Within MS-PBEl, L10 iron platinum (space group P4/mmm) is found to have a D(E) averaged from about 0.2 eV below to about 0.2 eV above EF of 0.608 states/eV per atom, an average band velocity magnitude at EF of 5.421 10⁵ m/s, a spin polarization near the Fermi level of -44.96 % and a maximum local spin moment of 3.131 Bohr magnetons. In experiments on it, the ordered moment is 2.8 μB (for Fe, by neutron diffraction, on a bulk sample).